Simulation summary

Calculations on Ga₄As₂O₉ (Pbam, #55) with G0W0 with spin-orbit coupling yield a theoretical band gap Eg of 5.86 eV.
Calculations on Tl2HgCdInTa3O14 (C2/m) with r2SCAN+rVV10 yield an enthalpy of formation of -2.09 eV per atom.
With r2SCAN, we obtain for the (11-1) surface of Au4Zn (C2/m) a surface energy of 0.90 J/m^2.
With r2SCAN, we obtain for In₂V₂O₇ (Fd-3m, #227) an enthalpy of formation of -2.20 eV per atom.
Calculations on YBiMg2O6 (R3) with r2SCAN yield a B0 of 132 GPa.
As measured, Zr (Im-3m) has a volume of 23.72 Å³/atom (diffraction). Calculations on Zr (R-3m, #166) with r2SCAN yield a V/N of 23.6 Å³/atom.
With r2SCAN, we obtain for Ba₂CdHfO₅ (Pnma, #62) a shear modulus G of 52 GPa and an elastic modulus (E) of 134 GPa.
With r2SCAN+U, we obtain for AlIrV₂O₈ (Cmm2, #35) a largest site-resolved magnetic moment of 0.86 μB, a μ_0M_s of 0.00 T and an abs(P(EF)) of 0.00 %.
Calculations on Hf₃Zr₅O₁₅ (P1, #1) with r2SCAN yield an energy relative to the most stable decomposition products of 56 meV atom⁻¹.
Calculations on PbTcO₃ (C222₁, #20) with r2SCAN yield a magnetic moment of 0.00 μ_B/atom.
With HSE06, we obtain for AlPS4 (I-4) a theoretical band gap Eg of 3.59 eV.
Calculations on Sr₇PdSn₈O₂₄ (P4mm, #99) with r2SCANh yield a V/N of 13.3 Å³/atom.
With r2SCAN, we obtain for Ba2GaHfO5F (I4mm) a V/N of 13.8 Å³/atom.
With r2SCAN+U, we obtain for Mg₃Co₂Mn₂O₈ (C2/m, #12) a B0 of 156 GPa.
With RPBE, we obtain for the (111) surface of Mg4NiRh6Bi6 (Im-3m) (slab: large) a ΔE_S (RPBE) of -1.75 eV.
Calculations on Sb₄Te₇ (R-3m, #166) with r2SCAN+D4 yield a magnetic moment of 0.00 μ_B/atom.
Calculations on LaAg₃Al₄O₁₂ (Im-3, #204) with r2SCAN yield an enthalpy of formation of -2.19 eV per atom.
With r2SCAN, we obtain for InGaN2 (C222) a B0 of 165 GPa.
Calculations on W₂Tc₃ (P4₂/mnm, #136) with r2SCAN yield a shear modulus G of 118 GPa and an elastic modulus (E) of 315 GPa.
Calculations on fresnoite-type Tl₂V₃O₈ with r2SCAN+U (remark: the magnetic order is undecided) yield a magnetic moment of 0.08 μ_B/atom.
With r2SCAN, we obtain for TmAgSe₂ (P2₁2₁2₁, #19) a V/N of 24.1 Å³/atom.
With r2SCAN, we obtain for a (101)-oriented LaCoAl surface (C2/m, #12) (non-spin-polarized) a work function Φ of 3.15 eV.
Calculations on CsRb2Bi2Nb3O12 (R-3m) with r2SCAN yield an enthalpy of formation of -2.28 eV per atom.
Calculations on ScCuSn (F-43m, #216) with r2SCAN yield an enthalpy of formation of -0.60 eV per atom.